Simulation summary

[GW (G0W0@PBE)] B2 CsCl: calculated lowest direct band-gap energy E_dir = 7.829 eV [observed: band gap = 8.3 eV]
[PET-MAD-S 1.6 (machine-learned potential)] ordered Si₀.₅Sn₀.₅ [Fm3̄m]: polycrystalline shear modulus in the Voigt-Reuss-Hill approximation = 22.70 GPa, E_VRH = 60.41 GPa, energy difference ΔE with respect to the P3m1 phase = 330.5 meV per atom, ν_VRH = 0.331, longitudinal sound speed in the polycrystalline material = 4.081 km s⁻¹, transverse elastic wave velocity in the polycrystal = 2.052 km s⁻¹
[PBE+U] Ba3 Ge5 Ni1 O14 [P321]: mean atomic volume = 14.8 A^3/atom
[GFN1-xTB (tight binding)] ordered In₀.₂Ga₀.₈As [Imm2]: polycrystalline shear modulus in the Voigt-Reuss-Hill approximation = 27.12 GPa, E_VRH = 70.56 GPa
[PBEsol] L11 NiCu, -1.2% biaxial strain in the (0001) plane (remark: doubtful): DOS within ~0.2 eV of E_F = 0.819 states/eV per atom, DOS spin polarization near E_F = -21.09 %, largest atomic spin magnetic moment = 0.184 μB
[PBE] MgFe6In6 [P6/mmm]: mean atomic volume = 17.3 A^3/atom
[PBEsol] Co1 Mn2 Ni1 [Pmmm], -0.5% biaxial strain in the (001) plane: net magnetic moment μ = 0.00 μB/atom
[HSE06] Al2 Lu1 O6 Y1 [Imm2]: calculated lowest direct band-gap energy E_dir = 6.216 eV
[PET-OMAD-S (machine-learned potential)] O2 Sn1 [R32]: lowest Γ-point phonon frequency excluding acoustic modes (imaginary reported as negative) = -33.62 cm⁻¹
[LDA] As1 B1 C2 [Pmm2], +2% biaxial strain in the (100) plane (remark: without LO-TO splitting): highest-frequency Γ mode without LO–TO splitting = 939 cm⁻¹
[PBEsol] CuPt-ordered InP₀.₅As₀.₅, -1.5% biaxial strain in the (10-10) plane: mean atomic volume = 26.3 A^3/atom
[GFN1-xTB (tight binding)] S1 Se1 W1, sheet, +1% uniaxial strain in its plane, at right angles to a shortest lattice vector: calculated bandgap = 2.06 eV
[PW91] Al1 Co4 Ta1 [F4̄3m]: calculated bandgap = 0.00 eV
[GFN1-xTB (tight binding)] C3 N1 Ti4 [R3̄m], +1.5% biaxial strain in the (0001) plane: E(ε) − E(0) = 6.508 meV per atom, mean biaxial stress (tension positive) = 6.806 GPa
[PBE+SOC] cubic In₂Ge₂O₇: mean atomic volume = 10.9 A^3/atom [observed: In2Ge2O7 (C2/m): volume = 12.73 Å³/atom (300 K, diffraction)]
[PBE] Y3Sc2In3N8 [Pm], +1.5% uniaxial strain along [010]: mean atomic volume = 16.4 A^3/atom
[MACE-MPA-0 (machine-learned potential)] ordered Hf₀.₂₅Zr₀.₇₅O₂ [R3̄m] (remark: without LO-TO splitting): highest-frequency Γ mode without LO–TO splitting = 648 cm⁻¹
[PBEsol] Cd1 Co1 O2 [Pmc2₁], spins alternating (100) planes: net magnetic moment μ = 0.00 μB/atom
[MACE-MPA-0 (machine-learned potential)] face-centered cubic Cu: compression modulus = 131 GPa [observed: bulk modulus = 137.8 GPa]
[PBEsol] α-LiH₂N [I4̄], -4.5% biaxial strain in the (110) plane: lowest Γ-point phonon frequency excluding acoustic modes (imaginary reported as negative) = 76.45 cm⁻¹, average high-frequency dielectric constant = 2.894, directionally averaged long-wavelength refractive index = 1.701
[PBEsol] Co3 Fe2 Pt1 [Cmmm], -1.6% biaxial strain in the (100) plane: mean atomic volume = 11.4 A^3/atom
[PW91] Fe1 Ir1 Ni2 [Fm3̄m] (remark: doubtful): DOS within ~0.2 eV of E_F = 1.488 states/eV per atom, average band velocity magnitude at E_F = 2.904 10⁵ m/s
[r2SCAN] ordered Hf₀.₂₅Ti₀.₇₅Si [Pm], +0.75% shear strain between [100] and [010]: average nearest-neighbor distance = 2.493 Å, min. Hf–1NN distance = 2.636 Å, first-shell Hf bond distance (max.) = 2.867 Å
[PBEsol] KCuTiN2 [P-4m2]: harmonic average of the effective mass of holes over crystal directions = 1.512 mₑ
[MACE-MPA-0 (machine-learned potential)] Bi2 O5 Pb2 [P2₁/c]: polycrystalline shear modulus in the Voigt-Reuss-Hill approximation = 10.44 GPa, E_VRH = 27.25 GPa
[r2SCAN] GeCP₂H₅I₃ [Amm2], on the lattice of SnCP2H5I3: average nearest-neighbor distance = 1.787 Å, mean bond length between the Ge site and its 2 nearest neighbours = 2.675 Å
[vdW-DF-cx] AuCu3-type ScGa₃, on the lattice of ScAl3: DOS within ~0.2 eV of E_F = 0.412 states/eV per atom, average band velocity magnitude at E_F = 7.059 10⁵ m/s, polycrystalline shear modulus in the Voigt-Reuss-Hill approximation = 38.45 GPa, E_VRH = 98.38 GPa, second-order elastic constant C11 = 127.4 GPa, second-order elastic constant C12 = 47.71 GPa
[MS2] hcp Ru [P6₃/mmc]: mean atomic volume = 13.4 A^3/atom [observed: volume = 13.55 Å³/atom (diffraction)]
[HSE06] stannite Cu₂ZnGeSe₄ [I4̄2m]: calculated lowest direct band-gap energy E_dir = 0.497 eV [observed: Cu2ZnGeSe4 (I-4): band gap = 1.38 eV (powder, diffuse reflectance)]
[HSE06] gamma-Ge3N4 [Fd-3m]: calculated bandgap = 3.19 eV
[mBJ] MgCr2O4 [I41/amd]: harmonic average of the effective mass of holes over crystal directions = 2.518 mₑ, largest atomic spin magnetic moment = 2.738 μB [observed: ordered moment = 1.94 μB (for Cr, neutron diffraction)]
[PBEsol] cubic diamond (C), -1.5% biaxial strain in the (001) plane: static dielectric constant κ = 5.8 [observed: C (diamond, Fd-3m): static permittivity = 5.5 (undoped)]